compound & space group & experiment & theory & volume [Å³/atom] \\
\hline
Ca1 Cu2 La2 Zn4 & Cmmm & - & PBEsol & 21 \\
Co12 Fe7 Si5 & C2/m & - & r2SCAN & 11 \\
Cs8 Ge1 Hf2 O35 Te1 Ti11 Zr2 & P1 & - & r2SCAN & 18 \\
Ca1 Ga2 Ni1 Si1 Y1 & I$\bar{4}$m2 & - & r2SCAN & 20 \\
Hf1 Pt4 & I4/m & - & r2SCAN & 16 \\
AgAu2Sc2InO6 & C2/m & - & r2SCAN & 14 \\
K24Mo11O45 & Pm & - & r2SCAN & 19 \\
Al5 La7 O24 Ti3 & R3 & - & HSE06 & 11 \\
Si2Te3Se & I-4 & - & r2SCAN & 65 \\
Ba1 Pt4 Y3 & Pmn2$_{1}$ & - & r2SCAN & 24 \\
ordered W$_{0.5}$Mo$_{0.5}$NiP$_{2}$ & P$\bar{6}$m2 & - & r2SCAN & 13 \\
Ba1 Na2 S7 Si2 Sr6 & P2$_{1}$/m & - & r²SCANh & 28 \\
Ag1 Bi16 Lu15 O48 & P1 & - & r2SCAN & 15 \\
Ga4 Pd3 Pt1 & R3 & - & r2SCAN & 15 \\
Ca1 Cu1 H1 O5 P1 & P2$_{1}$2$_{1}$2$_{1}$ & - & r2SCAN & 10 \\
O6 Pt1 Te1 Zn1 & P312 & - & r2SCAN & 11 \\
vanadium dioxide & P$\bar{1}$ & VO2 (P21/c): volume 9.79 Å³/atom (diffraction) & r²SCAN+U & 11 \\
magnesium fluoride & I4$_{1}$/amd & MgF2 (P42/mnm): volume 10.87 Å³/atom (diffraction) & r²SCAN+rVV10 & 12 \\
α-MnAs & P63/mmc & MnAs (Pnma): volume 16.73 Å³/atom (diffraction) & r2SCAN & 17 \\
Hf1 N5 Y4 & I4/m & - & r2SCAN & 14 \\
O6 Sn2 Ti1 & Pnn2 & - & HSE06 & 12 \\
sodium tungstate & C2/c & Na2WO4 (Fd-3m): volume 13.59 Å³/atom (298 K, diffraction) & r2SCAN & 14 \\
Al6 O1 & P3m1 & - & r²SCAN+rVV10 & 14 \\
Ca4 O16 Ta3 Ti2 Tl1 & P2$_{1}$/c & - & r2SCAN & 13 \\
CaF2-type nickel disilicide & - & volume 13.17 Å³/atom (diffraction) & PBEsol & 13 \\
Fe2 Ni13 O16 & C2/m & - & HSE06 & 9 \\
La1 Pt1 & Cmcm & - & r2SCAN & 25 \\
Ta4Fe2Al & P6/mmm & - & r2SCAN & 16 \\
Ba1 Mn15 S16 & R$\bar{3}$m & - & HSE06 & 18 \\
Fe3 Ni1 & Cmmm & - & r2SCAN & 11 \\
Al4 Br5 P1 S2 & Cmc2$_{1}$ & - & r²SCAN+rVV10 & 27 \\
Fe1 Mg1 N4 Si2 & P2$_{1}$ & - & r2SCAN & 10 \\